With r²SCAN, we obtain for ScFe6Ge4 (space group R-3m) (remark: not the ground state) a density of states within about 0.4 eV of the Fermi energy of 0.486 states/eV per atom, a spin polarization ratio near the Fermi energy of -20.89 % and a maximum local spin moment of 2.773 μ_B. With HSE, we obtain for a neutral C vacancy (site 1 of 8) in TiSi7C8 (space group Cm) (32-atom cell, from the pure elements) (remark: doubtful: it includes the strain energy of another functional's geometry) a formation energy of 4.67 eV. Calculations on Cr5Te4Se4 (space group C2/m) with GGA-PBEsol yield a density of states within about 0.4 eV of the Fermi energy of 0.442 states/eV per atom, a spin polarization ratio near the Fermi energy of 72.33 % and a maximum local spin moment of 2.867 μ_B. Calculations on Al substituting for Zn in Ca2ZnSi2O7 (space group P-421m) (1 in 4) with HSE (remark: doubtful: it includes the strain energy of another functional's geometry) yield a ΔE_sub of -0.90 eV. With TASK, we obtain for the (010) surface plane of InGa2AsSb2 (space group Imm2) (slab thickness = 12.9 Å) an E_vac − E_CBM of 3.58 eV. With GAM, we obtain for ScHfTe4 (space group P2/m) a density of states within about 0.4 eV of the Fermi energy of 0.406 states/eV per atom. Calculations on the (100) surface plane of Pb2HfRuO6 (space group I4/m) (slab thickness = 11.3 Å) with r²SCAN (remark: doubtful: the cell may not be fully relaxed) yield a density of states within about 0.2 eV of the Fermi energy of 0.172 states/eV per atom and a spin polarization ratio near the Fermi energy of -99.99 %. With GGA-PBEsol, we obtain for the (010) surface plane of Co5CuAl6 (space group Cmmm) (slab thickness = 6.1 Å) a net magnetic moment μ of 0.00 μ_B/atom. Calculations on Cr substituting for W (site 2 of 2) in NbW2SnS8 (space group P3m1) (1 in 6) with HSE (remark: doubtful: the cells may be in different spin or electronic states, so their differences needn't come from the stated change) yield a density of states within about 0.4 eV of the Fermi energy of 0.101 states/eV per atom and a total magnetic moment per cell of 2.651 μ_B. Calculations on SrIr2In2 (space group P4/nmm) with HSE yield a theoretical bandgap energy of 0.00 eV. Calculations on TiAu2Cu (space group P4/mmm) with r²SCAN yield a net magnetic moment μ of 0.21 μ_B/atom. With HSE12, we obtain for a neutral Sn-on-Zn antisite defect (site 1 of 3) in Ba2Zn4AlSn3 (space group P-4m2) (30-atom supercell) a density of states within about 0.4 eV of the Fermi energy of 0.221 states/eV per atom. Calculations on Sr3La3ScSe8 (space group R-3m) with GGA-PBEsol yield a density of states within about 0.4 eV of the Fermi energy of 0.362 states/eV per atom. Calculations on the neutral Ba vacancy in BaAlGe (space group P-6m2) (24-atom supercell) with r²SCAN yield a density of states within about 0.4 eV of the Fermi energy of 0.425 states/eV per atom. Calculations on BaSrAg2Au2Sn2Se8 (space group P2) with GGA-PBEsol yield a formation energy per atom of -0.66 eV/atom. Calculations on a neutral Ca self-interstitial in Ca3SnSe4 (space group Cmmm) (32-atom simulation cell, with respect to the elemental phases) with MACE-MPA-0 (machine-learned potential) (remark: doubtful) yield a formation energy of 0.86 eV. With r²SCAN, we obtain for LaRh2B2N (space group I4/mmm) a density of states within about 0.4 eV of the Fermi energy of 0.163 states/eV per atom. With LDA, we obtain for the neutral Br vacancy in a sheet of H3OBr (35-atom supercell) (remark: doubtful) an E_vac − E_CBM of 3.52 eV. With r²SCAN+rVV10, we obtain for a two-dimensional crystal of V3Te2 (space group I4/mmm) (layer count 1) a density of states within about 0.2 eV of the Fermi energy of 0.692 states/eV per atom. Calculations on the (0001) surface plane of Ta3Te4 (space group P6_3/m) (slab thickness = 5.3 Å) with r²SCAN yield a density of states within about 0.2 eV of the Fermi energy of 0.455 states/eV per atom. With MACE-MPA-0 (machine-learned potential), we obtain for Ba2AgO3 (space group Immm) a bulk elastic modulus of 73 GPa. With HSE, we obtain for Ba-site Cs in BaMgSiS4 (space group P2_1/m) (1 in every 4 substituted) (remark: doubtful: it includes the strain energy of another functional's geometry) a ΔE_sub of 3.31 eV. Calculations on In-site Mg in Au4InSn2 (space group Pbam) (1 in every 4 substituted) with r²SCAN yield an a of 7.621 Å, a length of lattice vector b of 10.21 Å, a c of 4.080 Å, an average distance from the impurity site to the 6 nearest atoms of 2.827 Å and a volume change per atom of -0.485 %. Calculations on the neutral O vacancy (site 1 of 3) in BeV2O6 (space group C2) (36-atom supercell) with r²SCAN+D3(BJ)-ATM yield a total magnetic moment per cell of 2 μ_B. With r²SCAN, we obtain for Nb4V2CN5 (space group P3m1) an a of 2.933 Å and a c of 16.21 Å. With GGA-PBEsol, we obtain for the (11-20) surface plane of Sc2PAs (space group R-3m) (slab thickness = 9.4 Å) a γ_surf of 1.63 J/m^2. With r²SCAN+rVV10+SOC, we obtain for Ga substituting for Zn in Ti2Pt3Zn2 (space group R-3m) (1 in 8) a ΔE_sub of -0.05 eV. With r²SCAN, we obtain for the (11-20) surface plane of Ti4SbN2S (space group P-6m2) (slab thickness = 7.9 Å) a density of states within about 0.2 eV of the Fermi energy of 0.524 states/eV per atom. With GGA-PBEsol, we obtain for the (11-20) surface plane of Ta2WMoC4 (space group P3m1) (slab thickness = 4.4 Å) a density of states within about 0.2 eV of the Fermi energy of 0.596 states/eV per atom. Calculations on the neutral Al vacancy in In2AlP3 (space group C222_1) (24-atom simulation cell, with respect to the elemental phases) with optB88-vdW (remark: doubtful: it includes the strain energy of another functional's geometry) yield a formation energy of 4.70 eV. When Cu2SiS3 (Cc) is measured, the band gap is 2.56 eV (powder). With mTASK, we obtain for monoclinic Cu2SiS3 (space group Cc) a theoretical width of the largest electronic gap close to EF of 2.387 eV and a theoretical energy gap between occupied and unoccupied states of 2.387 eV. With AM05, we obtain for Ba-site K in BaCaPtAl (space group R3m) (1 in every 7 substituted) a density of states within about 0.4 eV of the Fermi energy of 0.809 states/eV per atom.